Simulation summary

At the DFT-LDA level, Ag4ClI3 (P3m1) shows a mean atomic volume of 27.9 A^3/atom.
At the GLLB-SC level, In2GaP3 (P3m1) (+1.5% biaxial strain in the (0001) plane, other dimensions held) shows a hole eff. mass (directional harmonic avg.) of 0.194 m₀.
According to MACE-MPA-0 (machine-learned potential), covellite CuS ([0001] axis strained uniaxially by +1.2%) has a mean atomic volume of 17.3 A^3/atom. When unstrained CuS (P63/mmc) is measured, the volume is 16.96 Å³/atom (295 K, diffraction).
At the DFT (PBEsol) level, CdTiO3 (R3c, No. 161) shows a mean atomic volume of 11.2 A^3/atom. Experimentally, CdTiO3 (Pna21) has a volume of 11.03 Å³/atom (diffraction).
At the SevenNet-0 (machine-learned potential) level, rhombohedral K2Sn2O3 (R-3m) shows a formation enthalpy of -1.49 eV per atom.
According to DFT (PBEsol), IrPtCoAl3 (P4mm) has an average DOS within approximately ±0.2 eV of the Fermi level of 0.380 states/eV per atom.
According to MACE-MPA-0 (machine-learned potential), NaTiO2 (R-3m, No. 166) (constrained to the NaScO2 lattice) has a lowest zone-centre optic mode frequency (negative when imaginary) of 131.5 cm-1.
At the GW (G₀W₀@PBE) level, Pb2CaMoO6 (Fm-3m) (remark: doubtful: the step to a band edge, which was taken from another method's bands, may not hold here) shows a calculated minimum vertical band gap of 1.916 eV.
At the DFT (r2SCAN) level, rocksalt LiCl (at a pressure of 3 GPa) shows a hole eff. mass (directional harmonic avg.) of 1.251 m₀ and a melting temperature of 1330 K. As measured, LiCl (Fm-3m) at ambient pressure has a melting point of 883 K (evaluated literature value).
At the DFT-LDA level, InTe (P-6m2) shows a mean atomic volume of 34.3 A^3/atom. In the lab, InTe (Fm-3m) shows a volume of 29.22 Å³/atom (diffraction).
At the WC level, HfZrO4 (Cmmm) (+3% uniaxial strain along [001]) shows a calculated bandgap energy of 3.54 eV.
According to DFT (PBE), Ge2N2O (Cmc21, No. 36) (+2% biaxial strain parallel to (001)) has a conduction-band effective mass of 0.30 m₀.